Calculations on AuSbTe₂ in R3m with MACE-MPA-0 (machine-learned potential) yield a compression modulus of 23 GPa.
Calculations on WTiC in P3m1 with PET-MAD-S 1.6 (machine-learned potential) yield a compression modulus of 242 GPa.
With PBEsol, we obtain for ordered Sn₀.₅Si₀.₅O₂ in C222₁ a compression modulus of 10 GPa.
Calculations on Zn5SeTe4 in I-4 with Stillinger-Weber (force field) yield a compression modulus of 62 GPa.
With PBEsol, we obtain for L10 AuPd a compression modulus of 188 GPa.
Calculations on Sn₂CdZnAs₂P₂ in P1 with PBEsol yield a compression modulus of 63 GPa.
Calculations on TiZr2NbO8 in Pmmm with MACE-MPA-0 (machine-learned potential) yield a compression modulus of 206 GPa.
With PBE, we obtain for Ga₃AlIn₄O₁₂ in R3 a compression modulus of 160 GPa.
In the lab, InN (P63mc) shows a bulk modulus of 125.5 GPa (powder, x-ray diffraction in a diamond-anvil cell). With revPBE, we obtain for zinc-blende indium(III) nitride a compression modulus of 108 GPa.
With RPBE, we obtain for ordered Sc₀.₅Al₀.₅N in P4/mmm a compression modulus of 202 GPa.
Calculations on Al₁₂P₁₀SbAs in Amm2 with PBE yield a compression modulus of 78 GPa.
Calculations on PbCdPt in P4/nmm with SevenNet-l3i5 (machine-learned potential) yield a compression modulus of 72 GPa.
When NbC (Fm-3m) is measured, the bulk modulus is 307 GPa (initial value from lattice parameter compression, shock-based marker pressure scale, high-pressure X-ray diffraction). With PBEsol, we obtain for rock-salt niobium(IV) carbide in Fm3̄m a compression modulus of 322 GPa.
Calculations on Mo₃SeS₅ in Cm with GFN1-xTB (tight binding) (remark: doubtful: it relaxed to a cell whose proportions differ from the given one's by over 8%) yield a compression modulus of 52 GPa.
With PET-OMat-S (machine-learned potential), we obtain for NiPdGe₂ in Pmn2₁ a compression modulus of 122 GPa.
With GFN1-xTB (tight binding), we obtain for GaIn₂N₃ in Cmc2₁ a compression modulus of 84 GPa.